Calculated properties

## GeSnO$_3$ in R3m
vdW-DF-cx results
volume: 14.2 Å³/atom

## Al$_7$PAs$_4$Sb$_2$ in R3m
GFN1-xTB (tight binding) results
volume: 22.6 Å³/atom

## SiSe$_2$ in P$\bar{3}$m1, biaxial ε$_∥$ = +2.25%, (0001) plane
r2SCAN+rVV10 results
volume: 22.4 Å³/atom
experiment: unstrained SiSe2 (Ibam): volume 28.28 Å³/atom (diffraction)

## MgTaCo$_2$ in Fm$\bar{3}$m
PBEsol results
volume: 13.2 Å³/atom

## HfZr$_7$C$_4$P in R3m
LDA results
volume: 16.5 Å³/atom

## Sn$_5$C$_4$O in R$\bar{3}$m
HSE06 results
volume: 13.8 Å³/atom

## BaAl$_2$TiO$_6$ in R$\bar{3}$, R$\bar{3}$ configuration, 67% heteroatomic pairs
MACE-MPA-0 (machine-learned potential) results
volume: 14.0 Å³/atom

## CrIr$_2$Ni in I$\bar{4}$m2
r2SCAN results
volume: 13.0 Å³/atom

## dimorphite (As$_4$S$_3$) in Pnma, biaxial ε$_∥$ = -0.5%, (001) plane
r2SCAN+D3(BJ) results
volume: 26.2 Å³/atom
experiment: unstrained As4S3 (Pnma): volume 26.08 Å³/atom (diffraction)

## UPtIn in P$\bar{6}$2m, biaxial ε$_∥$ = +3%, (10$\bar{1}$0) plane
PBEsol results
volume: 21.4 Å³/atom

## AuCu$_5$ in Pmmn, -0.75% [001] uniaxial strain
PET-OMat-S (machine-learned potential) results
volume: 12.9 Å³/atom

## MgTiCl$_6$ in R$\bar{3}$
PBEsol results
volume: 21.9 Å³/atom

## AgCu in P21/m, -1.5% uniaxial strain along [001]
MACE-MPA-0 (machine-learned potential) results
volume: 15.1 Å³/atom

## GdCoPbSi2 in Fmm2
PET-OMat-S (machine-learned potential) results
volume: 19.2 Å³/atom

## Zr$_4$Pd$_5$In in P4/mmm
r2SCAN results
volume: 18.5 Å³/atom

## CdZn$_2$STe$_2$ in C222
LDA results
volume: 23.6 Å³/atom